{"compound": "hexagonal BiInMg14", "space_group": "P-6m2, hexagonal", "system": "neutral vacancy on the magnesium sublattice (next to 1 Bi, 1 In and 10 Mg), 48-atom cell, from the pure elements", "method": "PBEsol", "defect formation energy [eV]": 0.6}
{"compound": "AlB2-type B2Mo", "system": "substitutional tantalum on the molybdenum site, 1 in 8", "method": "rMS-RPBEl", "average DOS within approximately ±0.4 eV of the Fermi level [states/eV per atom]": 0.467}
{"compound": "(1 1 0) tetragonal Al5Ti4 surface", "space_group": "I4/mmm, tetragonal", "system": "12.2 Å film", "method": "OFR2", "remark": "doubtful: it includes the strain energy of another functional's geometry", "surface energy per unit area [J/m^2]": 1.9}
{"compound": "trigonal Ag4CuIn", "space_group": "P3m1, trigonal", "method": "AM05", "remark": "doubtful: it includes the strain energy of another functional's geometry", "E_form [eV atom⁻¹]": 0.1}
{"compound": "rhombohedral Al3VZr2", "space_group": "R-3m, rhombohedral", "method": "LDA", "average DOS within approximately ±0.4 eV of the Fermi level [states/eV per atom]": 0.923}
{"compound": "trigonal AlCNSi", "space_group": "P3m1, trigonal", "method": "HSE06", "calculated energy gap [eV]": 4.4}
{"compound": "monoclinic ordered NaBa0.5Sr0.5BO3", "space_group": "Cm, monoclinic", "method": "B1WC", "calculated energy gap [eV]": 5.2}
{"compound": "In2Si2O7", "space_group": "C2/m", "system": "Se substituting for In, 1 in 6", "method": "PBEsol", "substitutional energy [eV]": 4.8}
{"compound": "orthorhombic CrO4ScZn", "space_group": "Imma, orthorhombic", "system": "neutral zinc-on-chromium antisite, 28-atom cell", "method": "r2SCAN+rVV10", "remark": "doubtful: the moment doesn't fit the electron count, so bands are partly filled on this k-mesh", "total spin moment m_s of the cell [μ_B]": 2.398, "maximum local spin moment [μ_B]": 2.519}
{"compound": "trigonal C3Ge2N3Zr8", "space_group": "P-3m1, trigonal", "system": "neutral vacancy on the carbon sublattice (site 2 of 2), 48-atom cell, from the pure elements", "method": "r2SCAN+SOC", "remark": "doubtful: it includes the strain energy of another functional's geometry", "defect formation energy [eV]": 2.6}
{"compound": "(1 1 0) tetragonal PtRhScY surface", "space_group": "P4mm, tetragonal", "system": "11.7 Å film", "method": "r²SCAN", "remark": "doubtful", "average DOS within approximately ±0.2 eV of the Fermi level [states/eV per atom]": 0.509}
{"compound": "Y7RuI12", "space_group": "R-3", "method": "HSEsol", "maximum local spin moment [μ_B]": 0.078}
{"compound": "In2Ga2Al3P7", "space_group": "R3m", "system": "neutral P vacancy (site 4 of 7), 42-atom cell", "method": "r²SCAN", "average outward displacement of the defect's nearest neighbors [Å]": -0.156, "maximum host-atom displacement [Å]": 0.736}
{"compound": "tetragonal Mg2SrZn2", "space_group": "I4/mmm, tetragonal", "system": "neutral vacancy on the zinc sublattice, 25-atom cell, from the pure elements", "method": "r2SCAN+SOC", "remark": "doubtful: it includes the strain energy of another functional's geometry", "defect formation energy [eV]": 0.8}
{"compound": "tetragonal ordered Rb0.5K0.5CdAs", "space_group": "P4mm, tetragonal", "system": "neutral native cadmium interstitial, 24-atom cell", "method": "r²SCAN", "calculated HOMO-LUMO gap [eV]": 0.063}
{"compound": "(1 1 0) Heusler NiRh2Sn surface", "system": "4.3 Å film", "method": "HSE12", "remark": "doubtful", "workfunction [eV]": 4.6}
{"compound": "orthorhombic In4Ir2Y5", "space_group": "Pbam, orthorhombic", "system": "neutral vacancy on the indium sublattice (13-fold site), 44-atom cell", "method": "PBEsol", "average DOS within approximately ±0.4 eV of the Fermi level [states/eV per atom]": 0.610}
{"compound": "(0 1 0) orthorhombic BaMgSi surface", "space_group": "Pnma, orthorhombic", "system": "4.8 Å film", "method": "PBEsol+D3", "surface energy per unit area [J/m^2]": 0.9}
{"compound": "(1 0 0) tetragonal ordered Cd0.8Zn0.2Se0.2Te0.8 surface", "space_group": "I-4m2, tetragonal", "system": "6.7 Å film", "method": "r²SCAN", "CBM depth below vacuum [eV]": 3.8}
{"compound": "orthorhombic Br2I2Nb", "space_group": "Immm, orthorhombic", "system": "substitutional tellurium on the iodine site (site 1 of 2), 1 in 16", "method": "r2SCAN+D3(BJ)", "calculated largest energy gap near the Fermi level [eV]": 0.762, "calculated HOMO-LUMO gap [eV]": 0.762}
{"compound": "triclinic B5CMo4Sc4", "space_group": "P1, triclinic", "method": "r²SCAN", "volume per atom [Å^3/atom]": 14}
{"compound": "hexagonal Te2W", "space_group": "P-6m2, hexagonal", "observed": "Te2W (1T' monolayer, Pmn21): band gap = 0.06 eV (monolayer, film, ARPES)", "method": "r2SCAN+rVV10", "calculated energy gap [eV]": 1.0}
{"compound": "avogadrite (BF4K)", "system": "(1 0 0) surface, 4.3 Å film", "method": "vdW-DF3-opt2", "remark": "doubtful: it includes the strain energy of another functional's geometry", "surface energy per unit area [J/m^2]": 0.2}
{"compound": "monoclinic Al8MgNi4", "space_group": "C2/m, monoclinic", "system": "neutral nickel-on-aluminum antisite (10-fold site), 26-atom cell", "method": "MGGAC", "average DOS within approximately ±0.4 eV of the Fermi level [states/eV per atom]": 0.344}
{"compound": "(10-10) hexagonal Al3Hf2Ru surface", "space_group": "P63/mmc, hexagonal", "system": "13.6 Å film", "method": "vdW-DF-cx", "remark": "doubtful: it includes the strain energy of another functional's geometry", "surface energy per unit area [J/m^2]": 2.1}
{"compound": "monoclinic Ag2PRbS2Se2", "space_group": "C2, monoclinic", "system": "neutral vacancy on the sulfur sublattice, 32-atom cell, from the pure elements", "method": "HSE06", "remark": "doubtful: it includes the strain energy of another functional's geometry", "defect formation energy [eV]": 1.1}
{"compound": "orthorhombic NbO4V", "space_group": "Pmma, orthorhombic", "method": "HISS", "remark": "doubtful", "calculated largest energy gap near the Fermi level [eV]": 2.644}
{"compound": "tetragonal In3S4", "space_group": "I41/amd, tetragonal", "system": "substitutional vanadium on the indium site (6-fold site), 1 in 12", "method": "r²SCAN", "remark": "doubtful: it includes the strain energy of another functional's geometry", "substitutional energy [eV]": -1.7}
{"compound": "monoclinic AsO6SbU", "space_group": "Cm, monoclinic", "system": "atomically thin sheet, 2 layers", "method": "SevenNet-l3i5+D3(BJ) (machine-learned potential)", "energy of cleavage [J/m^2]": 0.7}
{"compound": "(1 1 0) tetragonal AgCoY2 surface", "space_group": "P4/mmm, tetragonal", "system": "9.5 Å film", "method": "PBEsol", "surface energy per unit area [J/m^2]": 1.1}
{"compound": "(1 1 0) tetragonal HfMg3Sc4 surface", "space_group": "P4/mmm, tetragonal", "system": "9.1 Å film", "method": "r2SCAN+SOC", "remark": "doubtful: it includes the strain energy of another functional's geometry", "surface energy per unit area [J/m^2]": 1.2}
{"compound": "AlPSSi", "system": "neutral vacancy on the silicon sublattice in a sheet, 48-atom cell", "method": "PBEsol", "total spin moment m_s of the cell [μ_B]": 2, "maximum local spin moment [μ_B]": 0.174}